Computed values

LiZr2Te3 (space group P63/mmc) by r2SCAN+rVV10 → E<sub>f</sub> -1.1 eV atom⁻¹
zinc beryllium sulfide ZnBeS<sub>2</sub> (space group Pmc2<sub>1</sub>, no. 26) by r2SCAN meta-GGA → ε(0) 8
strontium manganese niobium oxide Sr<sub>2</sub>MnNbO<sub>6</sub> (space group I4/m, no. 87) by r2SCAN meta-GGA → E<sub>f</sub> -3.0 eV atom⁻¹
calcium iron oxide CaFeO<sub>3</sub> (space group Imma, no. 74) by r2SCAN meta-GGA (remark: the magnetic order is undecided) → magnetic moment 0.8 μB per atom
NV⁻ in 3C-SiC with side Ge+Ge+Ge at (+0.3, +0.3, +2)% strain by VASP (PBE, k-mesh) → no-phonon line energy 1.031 eV
Ni3As (space group Pm-3m) by DFT (PBE) → atomic volume 12 Å^3/atom
(Ba, P) pair in the GaN host by VASP (PBE+U) → E<sub>t</sub> − E<sub>v</sub> 1.530 eV, temperature of the DLTS peak maximum 905 K, energy of the luminescence band 1.37 eV, electron capture coefficient (radiative) 0.0980 10⁻¹³ cm³/s
intermetallic GdMg<sub>2</sub> (space group P6<sub>3</sub>/mmc, no. 194) by r2SCAN meta-GGA → magnetic moment 2.9 μB per atom
ThOTe (space group P4/nmm, no. 129) by DFT-LDA → atomic volume 21 Å^3/atom; vs experiment: volume 21.47 Å³/atom (diffraction)
⅔ CH3 + ⅓ SH on Ge(111) at +1.2% strain by our DFT code (LDA) (remark: counted from the hydrogen-terminated face) → surface stress change Δτ -0.0807 N/m
4H-SiC sample with 10^18 aluminum impurity atoms per cubic centimeter, grown at an anion share of 1 and a temperature of 2200 °C by VASP (PBEsol) → log10 of the p-type carrier density in 1/cm³ 17.45, acceptor transition level relative to the VBM 0.160 eV, log10 of the solubility limit in cm⁻³ 20.70, supersaturation Δμ -1.83 eV
Ru: the Ru(0001) surface with 1 O, 2 Ru and 1 H added, structure d25cec by our DFT code (PBEsol) → energy difference ΔE with respect to the starting configuration 0.60 eV
Al<sub>45</sub>In<sub>3</sub>N<sub>48</sub> doped with carbon and strained to +1% by VASP (PBEsol, Makov-Payne) → depth of E(+/−) 0.815 eV, correlation energy (U) 0.805 eV
Ge-containing Si(001) at +4% strain in equilibrium with a reservoir of Sb at Δμ = −0.03 eV by our DFT code (LDA) → γ 0.445 J/m², surface stress (mean) 0.444 N/m, absolute chemical potential offset from the nearest phase boundary 0.87 eV, E<sub>seg</sub> -0.0581 eV
rubidium yttrium sulfide RbYS<sub>2</sub> (space group P-3m1, no. 164), (10-12) slab by r2SCAN+rVV10 → ionisation energy 4.5 eV
intermetallic KBaSrIr (space group P3m1, no. 156) by r2SCAN meta-GGA → atomic volume 48 Å^3/atom
Al2O3: α-Al2O3 with 1 C and 2 Ga added, and 1 Al and 1 O removed, in charge state −1, structure a600db by our DFT code (PBEsol) → energy difference ΔE with respect to the starting configuration -0.67 eV
Ni2NbAl (space group Fm-3m) by r2SCAN meta-GGA → atomic volume 13 Å^3/atom
CdGeI (space group P-3m1, no. 164) by r2SCAN+D4 → magnetic moment 0.0 μB per atom
sodium tantalum oxide NaTaO<sub>3</sub> (space group R-3, no. 148) by HSE06 hybrid DFT → computed minimum direct energy gap 6.39 eV; vs experiment: NaTaO3 (perovskite, Pnma): band gap 4.0 eV (approximate)
HfO2: monoclinic HfO2 with 1 C, 1 F and 3 H added, and 1 O removed, structure fc10a5 by our DFT code (PBEsol) → energy difference ΔE with respect to the starting configuration -3.89 eV
GeH2Me(OMe), 250 °C by B3LYP-D3(BJ) → E<sub>TS</sub> on oxide 0.62 eV, energy of reaction on the oxide -0.23 eV
cancrinite-type SiO<sub>2</sub> at 4 bar and 385 K by PBE-D3(BJ) → energy ΔE above the quartz-type phase 10.4 kJ/mol per T
V<sub>3</sub>B<sub>5</sub>As (space group P-3m1, no. 164) by r2SCAN meta-GGA → E<sub>f</sub> -0.7 eV atom⁻¹
fluorite-type NiSi<sub>2</sub> by r2SCAN meta-GGA → computed electronic band gap 0.0 eV
hole in MgO under strains of −2% and −2% by our DFT code (PBEsol+U) → energy gain upon self-trapping 0.0757 eV, polaron hopping barrier 0.321 eV, optical trap energy 1.63 eV
Cs8Sb2O9 (space group P-1) by r2SCAN meta-GGA → energy above the lowest-energy combination of other phases 13 meV atom⁻¹
rubidium protactinium oxide RbPaO<sub>3</sub> (space group R-3, no. 148) by HSE06 hybrid DFT → computed minimum direct energy gap 5.53 eV
copper gold scandium oxide Cu<sub>4</sub>AuSc<sub>5</sub>O<sub>10</sub> (space group P-1, no. 2) by HSE06 hybrid DFT → magnetic moment 0.0 μB per atom
rubidium lithium thallium chloride Rb<sub>2</sub>LiTlCl<sub>6</sub> (space group Fm-3m, no. 225) by r2SCAN+rVV10 → atomic volume 26 Å^3/atom
cubic double perovskite Sr<sub>2</sub>AlNbO<sub>6</sub>, neutral O vacancy by DFT (PBEsol) → change in total cell magnetization due to one vacancy 0.00 μB
beryllium gallium aluminum telluride BeGaAlTe<sub>4</sub> (space group I-4, no. 82) by HSE06 hybrid DFT → computed minimum direct energy gap 2.35 eV